Compound; Space group; Case; expt.; Theory; Volume [Å³/atom]
NiCuIn4; #123; -; -; r2SCAN meta-GGA; 20.1
α-titanium; #194; -2.4% uniaxial strain parallel to [1-100]; unstrained Ti (P63/mmc): volume 17.64 Å³/atom (diffraction); vdW-DF3-opt2; 16.7
ScTi4Cu; P4/mmm; -; -; MS0; 17.5
AgGaSe2O8; #12; biaxially strained by -3% in the (001) plane; -; DFT (PBEsol); 13.0
MgInBr3; Pm-3m; -; MgInBr3 (Pnma): volume 28.69 Å³/atom (diffraction); DFT (PBEsol); 28.5
CaCuNiGa2; I-4m2; -; -; HSEsol; 17.0
Sr3STe2; I4/mmm; -; -; DFT (PBEsol); 33.0
CsTlIn2Cl4; #10; -; -; r2SCAN+rVV10; 34.1
Ba2SrV2O8; #166; -; -; HSE06 hybrid DFT; 15.4
SnGe5S2Te4; #8; +2% uniaxial strain parallel to [100]; -; HSE06 hybrid DFT; 26.8
ZnCdHg2SeTe3; #25; -; -; rev-vdW-DF2; 33.1
SrGaAs; #156; -; -; BEEF-vdW; 27.4
Hf3Ti2In; #65; at a pressure of 6 GPa; -; PET-MAD-S 1.6 (machine-learned potential); 19.2
mercuric telluride; #136; biaxially strained by +1.5% in the (001) plane; unstrained HgTe (F-43m): volume 33.50 Å³/atom (diffraction); optPBE-vdW; 40.2
LaTiRh2Zn; #119; -; -; r2SCAN+rVV10; 18.7
Sr2PdPtGe6; #38; -; -; r2SCAN meta-GGA; 20.7
Al4NP2As; #25; +1% uniaxial strain parallel to [001]; -; r2SCAN meta-GGA; 18.0
Ga3AlBAs5; #160; -; -; PET-MAD-S 1.6 (machine-learned potential); 20.9
NiAu3; #123; biaxially strained by -4.5% in the (001) plane; -; HSE06 hybrid DFT; 15.5
Nb5Pd; Cmmm; -1% biaxial strain in the (010) plane; -; r2SCAN meta-GGA; 17.3
Ba2HfSe4; #139; -; -; DFT (PBEsol); 30.1
AgAl; #63; -; AgAl (R-3m): volume 17.18 Å³/atom (diffraction); DFT (PBEsol); 16.5
Ba2InPO6; Fm-3m; +2.25% biaxial strain in the (001) plane; -; DFT (PBEsol); 12.5
CaRh2; Fd-3m; -; -; DFT-LDA; 16.7
SnPb6S3Te4; Cm; -; -; r2SCAN0; 32.1
Ti2V2N3; C2/m; -; -; MACE-MPA-0 (machine-learned potential); 10.1
Mg2Ge3; #58; -; -; PET-OMat-S (machine-learned potential); 21.3
Sc3Ni2Zn; P4/mmm; -; -; TM; 16.3
ordered Mg0.75Cd0.25Te; #215; -; -; r2SCAN meta-GGA; 34.1
Ge6SiO8; F-43m; -; -; optB86b-vdW+U; 16.2
Ag3AuTeSe; #146; biaxially strained by +1.6% in the (0001) plane; -; PET-MAD-S 1.6 (machine-learned potential); 24.8
V7Ge; Pm-3; -; -; MACE-MPA-0 (machine-learned potential); 13.3